Crystal, Symmetry, Case, Method, Remark, Result, lab value
Cs2AgInBr3Cl3, Fmm2, -, PET-OMAD-S (machine-learned potential), -, volume 30.3 Å³ per atom, -
K2TaBiO6, P4/mmm, -, PET-MAD-S 1.6 (machine-learned potential), -, bulk modulus 144 GPa, -
Al4As4In3P3, "R3m, rhombohedral", uniaxial [0001] strain of -1.6%, PET-OMat-S (machine-learned potential), -, "energy relative to the unstrained cell 2.197 meV/atom; uniaxial stress, positive in tension -1.783 GPa", -
Ni5BiAs, Fd-3m, -, PBE, -, "calculated gap between filled and empty bands at the mesh's k-points, which can be wider than the band gap (0 if under 0.1 eV) 0.00 eV", -
Na2TiCl6, Fm-3m, -, PBEsol, -, volume 23.7 Å³ per atom, -
O3SZr2, "Pmm2, orthorhombic", (001) in-plane biaxial strain of +1%, PBE, -, "energy relative to the unstrained cell 2.004 meV/atom; mean in-plane stress, positive in tension 1.998 GPa", -
WGeSiO6, P2, -, rev-vdW-DF2, -, volume 16.9 Å³ per atom, -
beta-CdIn2Se4, "I-4, tetragonal", -, PET-MAD-S 1.6+D3(BJ) (machine-learned potential), -, formation energy -0.73 eV per atom, -
F18MnNa6V2, "P1, triclinic", -, PBE+U, -, formation energy -3.00 eV per atom, -
InS, "C2/m, monoclinic", (001) in-plane biaxial strain of -0.5%, r2SCAN+rVV10, without LO-TO splitting, highest zone-center phonon 304 cm⁻¹, "unstrained InS (Pnnm): highest zone-centre phonon 317.6 cm⁻¹ (single crystal, 300 K, Raman scattering)"
C6GeSi3, "Cm, monoclinic", -, PBE, -, density of states within about 0.2 eV of the Fermi level 0.172 states/eV per atom, -
O2Si, "Fd-3m, cubic", uniaxial [111] strain of +2.4%, PBEsol, -, "energy relative to the unstrained cell 6.174 meV/atom; uniaxial stress, positive in tension 4.913 GPa", -